[DFT (PBEsol)] MgMoN2 (P63/mmc), -4.5% biaxial strain in the (10-10) plane: calculated smallest direct gap = 1.256 eV
[HSE06+D3] BiBrSe (P63mc), +0.75% biaxial strain in the (0001) plane: calculated smallest direct gap = 2.021 eV, energy relative to the unstrained cell = 0.731 meV/atom, mean in-plane stress, positive in tension = 0.487 GPa; vs experiment: BiBrSe (Pnma): smallest direct gap = 1.54 eV (film, room-temperature photoluminescence peak)
[optB88-vdW] F6PbPd (R-3), -2% biaxial strain in the (0001) plane: calculated band gap = 1.54 eV
[hybrid DFT (HSE06)] Ca4Cu4As2BiSb (Imm2): energy of formation = -0.79 eV/atom
[DFT (PBEsol)] AuSbSr2 (Amm2): calculated band gap = 0.00 eV
[SevenNet-l3i5 (machine-learned potential)] Lu2S7Zr2 (Fd-3m): shear modulus (Hill average) = 26.78 GPa, Young's modulus (Hill average) = 72.36 GPa, elastic constant C11 = 136.7 GPa, elastic constant C12 = 53.11 GPa, elastic constant C44 = 19.72 GPa, Poisson's ratio (Hill average) = 0.351
[TASK] Sc2InAl2N5 (R-3m), -3.6% biaxial strain in the (0001) plane: calculated band gap = 1.28 eV
[PET-OMat-S (machine-learned potential)] Ga5PAs3Sb (R3m) (remark: without LO-TO splitting): top optical phonon = 337 cm-1
[hybrid DFT (HSE06)] Hg4Se2STe (Pm): energy of formation = -0.27 eV/atom
[HSE06+D3] AgCN (P6mm): lowest optical phonon at the zone centre (negative if imaginary) = 159.9 cm⁻¹
[PET-MAD-S 1.6 (machine-learned potential)] Al4AsGaSb4 (R3m): bulk modulus = 52 GPa
[DFT (PBEsol)] B2Ga3P3Sb2 (R3m), +1% biaxial strain in the (0001) plane, other dimensions held: lowest optical phonon at the zone centre (negative if imaginary) = 38.17 cm⁻¹
[DFT (PBEsol)] YRhH6 (R-3m): energy of formation = -0.46 eV/atom
[WC] AlAs6Ga3In2 (P-4m2): volume = 25.0 Å³/atom
[DFT (PBEsol)] BaGa2MgZn (I-4m2): lowest optical phonon at the zone centre (negative if imaginary) = 83.30 cm⁻¹, resistivity from phonons at 300 K (in the basal plane) = 24.77 μΩ cm, resistivity from phonons at 300 K (along c) = 17.21 μΩ cm, electron-phonon coupling constant λ = 0.421, electrons' mean free path at 300 K = 7.770 nm
[PBEsol+D3(BJ)] Na6OSe2 (P-3m1): mean electron mass = 0.20 m_e
[DFT (PBEsol)] GaIn2Sb3 (P3m1): elastic Debye temperature = 208.3 K
[DFT (r2SCAN)] O2Rb2Zn (I4/mmm): energy of formation = -1.42 eV/atom
[hybrid DFT (HSE06)] CsLiMnTe2 (I-4m2), -0.8% biaxial strain in the (001) plane (remark: not the ground state): volume = 33.2 Å³/atom
[hybrid DFT (HSE06)] IrTaZr2 (Cmmm): calculated band gap = 0.00 eV
[DFT (r2SCAN)] CaIPSr (R3m): volume = 32.3 Å³/atom
[DFT (r2SCAN)] AuTiZn (P4mm): energy of formation = -0.32 eV/atom
[rSCAN] C54-Si2Ti, +2.4% uniaxial strain along [100], other dimensions held: density of states within about 0.2 eV of the Fermi level = 0.346 states/eV per atom
[DFT (r2SCAN)] Ba3La4O9 (R32): density = 5.833 g/cm³, mean distance to the nearest neighbour = 2.406 Å, lattice constant a = 6.371 Å, lattice constant c = 27.00 Å, mean distance from the La site to its 6 nearest neighbours = 2.456 Å
[DFT (PBEsol)] Mo2AuC (R3m): density of states within about 0.2 eV of the Fermi level = 0.776 states/eV per atom, mean Fermi velocity = 3.270 10⁵ m/s, shear modulus (Hill average) = 80.28 GPa, Young's modulus (Hill average) = 216.0 GPa, elastic constant C11 = 336.4 GPa, elastic constant C12 = 144.6 GPa
[PET-OMAD-S (machine-learned potential)] CaHg2Sb2 (P-3m1) (remark: without LO-TO splitting): top optical phonon = 145 cm-1
[LDA (VWN)] GaMnSn (I4mm), +0.5% biaxial strain in the (001) plane: calculated band gap = 0.00 eV
[DFT (PBEsol)] chalcopyrite Ga0.5Al0.5N: lowest optical phonon at the zone centre (negative if imaginary) = 212.6 cm⁻¹, mean lattice thermal conductivity at 300 K = 91.58 W/(m K), lattice thermal conductivity across the c axis at 300 K = 89.61 W/(m K), lattice thermal conductivity along the c axis at 300 K = 95.51 W/(m K), mean lattice thermal conductivity at 300 K with a single isotope of each element = 96.15 W/(m K)
[hybrid DFT (HSE06)] BeCdHgO3 (Imm2): energy of formation = -1.12 eV/atom
[DFT (PBEsol)] Ge4N8SiZr (R3m): elastic Debye temperature = 711.3 K
[DFT (PBEsol)] MgS4V2 (C2/m): elastic Debye temperature = 490.4 K
[r2SCAN+D3(BJ)] ordered MgSe0.2Te0.8 (I-4m2): lowest optical phonon at the zone centre (negative if imaginary) = 40.90 cm⁻¹, mean electronic relative permittivity = 4.867, long-wavelength refractive index (mean over directions) = 2.206, birefringence (extraordinary less ordinary index) = 0.004